Calculated properties

Compound	Symmetry	Theory	Superconducting critical temperature T_c from the isotropic Eliashberg equations [K]	observed
rhombohedral Sn2AsSe	R-3m	isotropic Eliashberg theory in PBEsol	10.1	-
cubic YRe2	Fd-3m	isotropic Eliashberg theory in PBEsol	6.8	YRe2 (Laves, P63/mmc): superconducting temperature 1.8 K
tetragonal Ba4Hg2P	P4/mmm	isotropic Eliashberg theory in PBEsol	1.1	-
hexagonal Mo2PH	P63/mmc	isotropic Eliashberg theory in PBEsol	0.0	-
cubic ordered Hf0.5Ti0.5Be	Fm-3m	isotropic Eliashberg theory in PBEsol	0.0	-
cubic Pd2GaSi	Fm-3m	isotropic Eliashberg theory in PBEsol	4.0	-
sudburyite (PdSb)	P63/mmc	isotropic Eliashberg theory in PBEsol	0.7	superconducting temperature 1.5 K (B8_1)
Nb2N3	P-4m2	isotropic Eliashberg theory in PBEsol	4.7	-
SrTaN2	P63/mmc	isotropic Eliashberg theory in PBEsol	9.1	-
orthorhombic LaRe2Si2	Imma	isotropic Eliashberg theory in r2SCAN	0.0	-
hexagonal LaRh3B2	P6/mmm	isotropic Eliashberg theory in PBEsol	5.0	superconducting temperature 2.5 K (roughly, from the heat capacity, on a polycrystal)
monoclinic LiBeB	P21/m	isotropic Eliashberg theory in PBEsol	0.0	-
Ac3Pt5	P-62m	isotropic Eliashberg theory in PBEsol	0.0	-
hexagonal CeRhIn	P-62m	isotropic Eliashberg theory in PBEsol	0.0	-
hexagonal Zr6CuBi2	P-62m	isotropic Eliashberg theory in PBEsol	0.1	-
C15 CaAl2	-	isotropic Eliashberg theory in PBEsol	0.0	-
AuCu3-type YSn3	-	isotropic Eliashberg theory in r2SCAN	7.5	-
orthorhombic Hf3W2ReGe3	Amm2	isotropic Eliashberg theory in r2SCAN	9.3	-
hexagonal Ca2Cu2P2H	P-6m2	isotropic Eliashberg theory in PBEsol	0.0	-
tetragonal TiTc3	P4/mmm	isotropic Eliashberg theory in PBEsol	7.7	Ti0.25Tc0.75 (alloy, bcc, Im-3m): superconducting temperature 5.1 K (polycrystal, as-cast, inductive)
cubic SiB4P3	P-43m	isotropic Eliashberg theory in PBEsol	4.0	-
hexagonal BaPdHg	P-6m2	isotropic Eliashberg theory in PBEsol	0.0	-
tetragonal BaIrSi3	I4mm	isotropic Eliashberg theory in r2SCAN	1.1	-
SrNiSb	I41md	isotropic Eliashberg theory in PBEsol	0.0	-
Tl2Sb	P-62m	isotropic Eliashberg theory in r2SCAN	2.8	-
cubic LiScIrGa	F-43m	isotropic Eliashberg theory in PBEsol	1.7	-
BaAgSn3	I4mm	isotropic Eliashberg theory in PBEsol	0.0	-
orthorhombic ScMoB4	Immm	isotropic Eliashberg theory in r2SCAN	1.5	-
NaAlGe	P4/nmm	isotropic Eliashberg theory in PBEsol	0.2	-
BaCuAs	P63/mmc	isotropic Eliashberg theory in PBEsol	0.0	-
tetragonal RbCaAg2Te4	I4mm	isotropic Eliashberg theory in PBEsol	0.0	-
orthorhombic LuSi	Cmcm	isotropic Eliashberg theory in PBEsol	0.0	-